Calculated properties

* AuAg₂Sb₂ [Aea2]: PBEsol+SOC density of states within about 0.2 eV of the Fermi energy 0.318 states/eV per atom
* Ru4Ge3Si [R3]: GW (G0W0@PBE) (remark: doubtful: the step to a band edge, which was taken from another method's bands, may not hold here) calculated energy band gap 0.29 eV
* Mg₂HgZnO₄ [P4/mmm], biaxial ε∥ = +1.5%, (100) plane: MACE-MPA-0 (machine-learned potential) volume 11.7 Å^3/atom
* HfSnS₄ [P3̄m1], ε_[112̄0] = +0.8%, uniaxial: r2SCAN+D3(BJ) calculated smallest valence-to-conduction band gap at the same k-point 2.052 eV
* Ir₂RhCoAl₄ [P4/mmm]: SevenNet-l3i5 (machine-learned potential) (remark: without LO-TO splitting) highest optical phonon frequency at Γ 408 cm^-1
* WMoO4 [P-6m2]: r2SCAN+rVV10 E_f -2.08 eV/atom
* PdNiSi₂ [P2₁/m]: LDA density of states within about 0.2 eV of the Fermi energy 0.328 states/eV per atom
* MnHfF6 [Fm-3m]: PBE largest on-site spin moment 4.233 μ_B
* TiRuSb [F4̄3m], fixed TiNiSb cell: PBEsol density of states within about 0.2 eV of the Fermi energy 1.357 states/eV per atom, average band velocity magnitude at EF 2.493 10⁵ m/s, intraband plasma frequency ωp (isotropic average) 4.087 eV, directionally averaged resistivity–mean free path product 8.496 10⁻¹⁶ Ω m²
* MoReTe4 [P-6m2], at 4 GPa: r2SCAN+rVV10 density of states within about 0.2 eV of the Fermi energy 0.571 states/eV per atom
* CoAuSi₂As₂ [R3m]: PBE (remark: doubtful: it includes the strain energy of another functional's geometry) E_f 0.07 eV/atom
* Ta [Im-3m]: PET-OMat-S (machine-learned potential) volume 18.2 Å^3/atom; vs expt.: volume = 18.01 Å³/atom (diffraction)